DFT results

Formula & Symmetry & System & Method & Result & observed \\
\hline
scheelite-type KIO4 & - & - & r2SCAN+rVV10, corrected for spin-orbit coupling & theoretical band gap 3.09 eV & - \\
full-Heusler Mn2VGa & - & - & rVV10 & Mn spin moment 1.33 Bohr magnetons; V spin moment 0.68 Bohr magnetons & ordered moment = -1.28 μB (for Mn, 295 K, neutron diffraction at room temperature), ordered moment = 0.71 μB (for V, 295 K, neutron diffraction at room temperature) \\
La2Zr2O7 pyrochlore & - & - & PBE+D3 & isotropic modulus of rigidity 85.3 GPa; Young's modulus of a randomly oriented polycrystal 218 GPa; polycrystalline Poisson's ratio ν 0.277; elastic tensor component C11 270 GPa; elastic tensor component C12 109 GPa; elastic tensor component C13 109 GPa & shear modulus = 94.2 GPa (pyrochlore, ceramic, 298 K, fully dense value, ultrasonic pulse-echo), Young's modulus = 236.2 GPa (polycrystal, 95.5% dense, pulse-echo), Poisson's ratio = 0.268 (pyrochlore, 298 K, ultrasonic pulse-echo) \\
CrB-type NbB & - & - & revPBE & atomic volume 11.6 Å3/atom & volume = 11.39 Å³/atom (diffraction) \\
γ-CuI & - & - & optB86b-vdW & atomic volume 27.3 Å3/atom & volume = 29.08 Å³/atom (diffraction) \\
zinc-blende AlAs & F-43m & - & r2SCAN0 & high-frequency dielectric constant ε∞ 7.57 & electronic permittivity = 8.16 (300 K) \\
BaCuSF & P4/nmm & on the r2SCAN structure & DD-r2SCANH with spin-orbit coupling & theoretical minimum vertical gap between the valence and conduction bands 3.30 eV & band gap = 3.2 eV (298 K, bulk sample, undoped) \\
chalcopyrite AgAlSe2 & I-42d & - & optB88-vdW & E_f -0.65 eV atom⁻¹ & - \\
Fe3Al & Fm-3m & - & HSE06+D3 & lattice parameter along the a axis 5.807 Å & a = 5.78 Å (DO3, given for 25-35 at.% Al) \\
K2O2 & Cmce & - & B3LYP & E_f -1.17 eV atom⁻¹ & formation enthalpy = -494.1 kJ/mol (298.15 K) \\
skutterudite CoP3 & - & - & PBE0 & elastic tensor component C33 354 GPa; elastic tensor component C44 130 GPa; elastic tensor component C66 130 GPa & - \\
α-SnSe & Pnma & on the r2SCAN+D4 structure & r²SCAN & high-frequency dielectric constant ε∞ 13.6 & electronic permittivity = 16 (single crystal, along c, 295 K, far-infrared reflectance) \\
Cu3Au-type ScPt3 & - & - & vdW-DF-cx & total magnetic moment per atom 0.00 μB per atom & - \\
olivine LiNiPO4 & - & - & vdW-DF3-opt2 & atomic volume 9.8 Å3/atom & volume = 9.81 Å³/atom (diffraction) \\
Cr5Ge3 & I4/mcm & - & MACE-MPA-0 (a learned potential that was trained on PBE), at its own relaxed structure and not DFT's & E_f 0.01 eV atom⁻¹ & - \\
CuN3 & I41/a & - & HSEsol & theoretical band gap 3.05 eV & band gap = 4.17 eV \\